DFT results

| Formula | Symmetry | Functional | Remark | λ | lab value |
|---|---|---|---|---|---|
| kotulskite (PdTe) | P63/mmc | DFT-r2SCAN | doubtful | 0.779 | electron–phonon coupling constant = 0.7 (polycrystal, by McMillan's formula, McMillan formula from Tc and a Debye temperature of 200 K) |